Simulation summary

Compound, Space group, Case, expt., Method, Remark, Result
Cd3Mg3S5Se, "P3m1, #156", "Se_S (q = 0) defect (site 2 of 5), 36-atom host supercell", -, HSE06@PBE, -, calculated max. energy gap near EF 2.429 eV; calculated occupied-unoccupied gap 2.429 eV
H2Al2SO3, -, sheet, -, HSE06@PBE, -, calculated max. energy gap near EF 2.517 eV; calculated occupied-unoccupied gap 2.517 eV
Sb2S2BrI, -, "Se_I defect in a sheet, doped with 25% selenium", -, LAK, -, calculated max. energy gap near EF 1.863 eV; calculated occupied-unoccupied gap 0.033 eV
AgO4I, "I-42m, #121", -, AgO4I (I41/a): band gap = 1.69 eV (direct), PBE0, doubtful, calculated max. energy gap near EF 2.445 eV
Sc4YN5, "C2/m, #12", "S_N defect (next to 6 Sc), 1-in-15 replacement", -, r²SCAN, -, calculated max. energy gap near EF 0.487 eV; calculated occupied-unoccupied gap 0.000 eV
CdGdCsTe3, "Cmcm, #63", "Sb_Te defect (3-fold site), 1-in-18 replacement", -, B3LYP, -, calculated max. energy gap near EF 1.253 eV; calculated occupied-unoccupied gap 0.781 eV; net spin magnetic moment per cell 41 Bohr magnetons; maximum atom-resolved spin moment 6.862 Bohr magnetons
Al3GaCdZnO8, "R3m, #160", -, -, r2SCAN+rVV10, -, calculated max. energy gap near EF 3.494 eV; calculated occupied-unoccupied gap 3.494 eV
Ga2AlN3, I-4m2, "neutral O interstitial, 30-atom cell", "Ga2AlN3 (alloy, P63mc): band gap = 4.09 eV (film, photoluminescence peak)", revPBE+D3(BJ), -, calculated max. energy gap near EF 2.120 eV; calculated occupied-unoccupied gap 2.120 eV
Sr2PdO3, Immm, "neutral Pd interstitial, 30-atom cell", -, mBJ, -, calculated max. energy gap near EF 0.354 eV; calculated occupied-unoccupied gap 0.354 eV
alpha-LiSiNO, -, "O_i (q = 0) defect, 32-atom host supercell", -, DFT-LDA, -, calculated max. energy gap near EF 4.390 eV; calculated occupied-unoccupied gap 4.390 eV
InScY2N4, "I-4m2, #119", "V_N (q = 0) defect (next to 2 In, 1 Sc and 3 Y), 32-atom host supercell", -, r2SCAN+rVV10, -, calculated max. energy gap near EF 0.210 eV; calculated occupied-unoccupied gap 0.000 eV
AgCrSe2 (silver chromium diselenide), "R3m, #160", "(0001) biaxial strain, ε∥ = +1%", "unstrained AgCrSe2 (ordered layered phase, R3m): band gap = 0.5 eV (single crystal, optical conductivity from reflectivity)", r2SCAN+rVV10, doubtful, calculated max. energy gap near EF 0.760 eV; calculated occupied-unoccupied gap 0.760 eV
AgCuO, Cmme, "Pb substituting for Ag, 1 in 8", -, revPBE, -, calculated max. energy gap near EF 0.587 eV; calculated occupied-unoccupied gap 0.000 eV
ZrCrO3, "Pnma, #62", -, -, r²SCAN, not the ground state, calculated max. energy gap near EF 0.635 eV; calculated occupied-unoccupied gap 0.635 eV
InAl3PAs3, "Pm, #6", "Al_In (q = 0) defect, 32-atom host supercell", -, AM05, -, calculated max. energy gap near EF 1.497 eV; calculated occupied-unoccupied gap 1.497 eV
AlInN2, "I-42d, #122", "O_i (q = 0) defect, 32-atom host supercell", "Al0.5In0.5N (alloy, wurtzite, P63mc): optical gap = 2.56 eV (film, sputtered on sapphire, degenerate n-type 10^20-10^21 cm-3, Burstein-Moss shifted)", r²SCAN, -, calculated max. energy gap near EF 1.590 eV; calculated occupied-unoccupied gap 1.590 eV
wurtzite gallium mononitride, -, "Mn_Ga defect, 1-in-18 replacement", "undoped GaN (2H, P63mc): band gap = 3.4 eV", GGA-PBE, -, calculated max. energy gap near EF 0.793 eV; calculated occupied-unoccupied gap 0.000 eV
In2Al4P3As3, Cm, -, -, HSE06@PBE, -, calculated max. energy gap near EF 2.129 eV; calculated occupied-unoccupied gap 2.129 eV
wurtzite AlAs, P63mc, -, AlAs (F-43m): band gap = 2.16 eV (approximate), AM05, -, calculated max. energy gap near EF 1.716 eV; calculated occupied-unoccupied gap 1.716 eV
Ga5P2As3, "I-4m2, #119", "Si_Ga defect (site 3 of 3), 1-in-15 replacement", "undoped GaAs0.6P0.4 (alloy, F-43m): band gap = 1.91 eV (300 K)", r²SCAN, -, calculated max. energy gap near EF 1.352 eV; calculated occupied-unoccupied gap 0.000 eV
MgCl2 (anhydrous magnesium chloride), "P42/mnm, #136", "Te_Cl defect, biaxial ε∥ = -1% on (001), doping level 1/16", undoped MgCl2 (R-3m): band gap = 9.2 eV, HSE06@PBE, -, calculated max. energy gap near EF 2.443 eV; calculated occupied-unoccupied gap 1.893 eV; net spin magnetic moment per cell 1 Bohr magnetons; maximum atom-resolved spin moment 0.373 Bohr magnetons
diamond cubic Si, Fd-3m, "C substituting for Si, 3.12% C", "undoped Si (diamond structure, Fd-3m): band gap = 1.1 eV (0 K)", GFN1-xTB (tight binding), -, calculated max. energy gap near EF 0.386 eV; calculated occupied-unoccupied gap 0.386 eV
anatase-type ZrO2, I41/amd, "N substituting for O, 1 in 20", undoped ZrO2 (P21/c): band gap = 5.5 eV, HSE06@PBE, -, calculated max. energy gap near EF 2.530 eV; calculated occupied-unoccupied gap 2.399 eV; net spin magnetic moment per cell 1 Bohr magnetons; maximum atom-resolved spin moment 0.257 Bohr magnetons
tetragonal strontium tungsten oxide, -, -, -, HSE06@PBE, -, calculated max. energy gap near EF 6.348 eV; calculated occupied-unoccupied gap 6.348 eV